Calculated properties

Nb3WPt2Al6 (space group R3m, #160)
functional: r²SCAN
formation energy: -0.66 eV/atom

Al3B2P4As (space group Cm)
functional: r2SCAN+D3(BJ)
formation energy: -0.39 eV/atom

LaIrAl2 (space group R3m, #160)
functional: MACE-MPA-0 (machine-learned potential)
formation energy: -0.72 eV/atom

TiHf5Zr3 (space group P-62m)
functional: AM05
formation energy: 0.04 eV/atom

Sr2NF (space group Fd-3m, #227)
functional: SevenNet-l3i5 (machine-learned potential)
formation energy: -1.90 eV/atom

Ba2LiAgHfS5 (space group P-1, #2)
functional: optB88-vdW
remark: doubtful: it includes the strain energy of another functional's geometry
formation energy: -1.78 eV/atom

AgRh5Co6Al4 (space group Cm, #8)
functional: GGA-PBEsol
formation energy: -0.32 eV/atom

YZr2Zn9 (space group R-3m, #166)
functional: GGA-PBEsol
formation energy: -0.33 eV/atom

In4Al4PNAs6 (space group I-42m)
functional: GGA-PBEsol
formation energy: -0.25 eV/atom

scheelite-type KTcO4
functional: GGA-PBEsol
formation energy: -1.76 eV/atom
measured: formation enthalpy -1022 kJ/mol, or -1.766 eV/atom (assessed cycle from measured solution and combustion enthalpies)

RaCa2As2 (space group P-3m1, #164)
functional: SCAN
remark: doubtful: it includes the strain energy of another functional's geometry
formation energy: -1.30 eV/atom

La2Pd5PtGa (space group Cm, #8)
functional: GGA-PBEsol
formation energy: -0.82 eV/atom

Cs3AuGe4 (space group Pmmn)
functional: vdW-DF3-opt1
remark: doubtful: it includes the strain energy of another functional's geometry
formation energy: -0.33 eV/atom

ordered CdSi0.5Ge0.5O3 (space group R3, #146)
functional: SCAN
remark: doubtful: it includes the strain energy of another functional's geometry
formation energy: -1.95 eV/atom

Hf3IrAl3Si2 (space group P-62m, #189)
functional: r2SCAN+D3(BJ)
formation energy: -0.78 eV/atom

WReS3Se (space group Cm, #8)
functional: r²SCAN
remark: doubtful: it includes the strain energy of another functional's geometry
formation energy: -0.56 eV/atom